{"formula": "In2GaBBi2Sb2", "sg": "Pmm2, orthorhombic", "xc": "r2SCAN", "atomic volume [Å³/atom]": 30.4}
{"formula": "Zr2NbMo5", "sg": "C2/m", "xc": "PBEsol", "atomic volume [Å³/atom]": 16.7}
{"formula": "B3N2P", "sg": "Imm2, orthorhombic", "xc": "GFN1-xTB (tight binding)", "atomic volume [Å³/atom]": 7.8}
{"formula": "Al3B2As5", "sg": "R3m, rhombohedral", "case": "+1.2% (10-10) biaxial strain", "xc": "HSE06", "atomic volume [Å³/atom]": 19.4}
{"formula": "Cd8S7Se", "sg": "P3m1, trigonal", "xc": "PET-MAD-S 1.6 (machine-learned potential)", "atomic volume [Å³/atom]": 25.8}
{"formula": "Hf2Nb2CN3", "sg": "P4/mmm, tetragonal", "xc": "SevenNet-0 (machine-learned potential)", "atomic volume [Å³/atom]": 11.5}
{"formula": "AlB2-type MgB2", "sg": "P6/mmm", "xc": "optB88-vdW", "atomic volume [Å³/atom]": 9.7, "measured": "volume = 9.68 Å³/atom (diffraction)"}
{"formula": "gamma′-gallium monoselenide", "sg": "R-3m, rhombohedral", "case": "-1.5% (0001) biaxial strain", "xc": "HSE06+D3", "atomic volume [Å³/atom]": 24.6, "measured": "unstrained GaSe (P63/mmc): volume = 24.13 Å³/atom (diffraction)"}
{"formula": "Cr3Si", "sg": "Pm-3n", "case": "-1% biaxial strain in the (111) plane", "xc": "r2SCAN", "atomic volume [Å³/atom]": 11.1, "measured": "unstrained Cr3Si (Pm-3n): volume = 11.81 Å³/atom (diffraction)"}
{"formula": "Sr2RuAgSi2", "sg": "P-4m2, tetragonal", "xc": "PBEsol", "atomic volume [Å³/atom]": 23.5}
{"formula": "chalcostibite copper antimony disulphide", "sg": "Pnma, orthorhombic", "case": "-1.6% (001) biaxial strain", "xc": "r2SCAN", "atomic volume [Å³/atom]": 20.6, "measured": "unstrained CuSbS2 (Pnma): volume = 20.70 Å³/atom (diffraction)"}
{"formula": "gray tin (elemental tin)", "case": "at 0.5 GPa", "xc": "r2SCAN", "atomic volume [Å³/atom]": 35.0, "measured": "Sn (Fd-3m) at ambient pressure: volume = 34.19 Å³/atom (diffraction)"}
{"formula": "magnesium hexafluoroantimonate (MgSb2F12)", "sg": "P-1, triclinic", "xc": "rVV10", "atomic volume [Å³/atom]": 13.4}
{"formula": "Mg3Sc3Rh2", "sg": "P-62m, hexagonal", "xc": "r2SCAN+rVV10", "atomic volume [Å³/atom]": 19.7}
{"formula": "Sc3Pt2Zn", "sg": "P4/mmm", "xc": "PBEsol", "atomic volume [Å³/atom]": 17.5}
{"formula": "PdPtSi", "sg": "F-43m, cubic", "xc": "PBEsol", "atomic volume [Å³/atom]": 15.2}
{"formula": "VRu2Si", "sg": "Fm-3m, cubic", "case": "at 7.5 GPa", "xc": "HISS", "remark": "not the ground state", "atomic volume [Å³/atom]": 12.2}
{"formula": "RbKAgP", "sg": "P21/m", "xc": "N12", "atomic volume [Å³/atom]": 29.2}
{"formula": "Ag3Cu", "sg": "I4/mmm, tetragonal", "xc": "r2SCAN", "atomic volume [Å³/atom]": 15.9}
{"formula": "RbK2InCl4", "sg": "P2/m, monoclinic", "case": "+1.5% (001) biaxial strain", "xc": "r2SCAN", "atomic volume [Å³/atom]": 33.1}
{"formula": "CaNiRuSi2", "sg": "I-4m2", "xc": "MACE-MPA-0 (machine-learned potential)", "atomic volume [Å³/atom]": 16.3}
{"formula": "antiperovskite Mg3NSb", "xc": "PET-OMat-S+D3(BJ) (machine-learned potential)", "atomic volume [Å³/atom]": 16.1}
{"formula": "B4PAs2Sb", "sg": "R3m, rhombohedral", "xc": "r2SCAN", "atomic volume [Å³/atom]": 14.2}
{"formula": "Cd2Zn3S3Se2", "sg": "Imm2", "case": "+2% biaxial strain in the (010) plane", "xc": "LDA", "atomic volume [Å³/atom]": 22.6}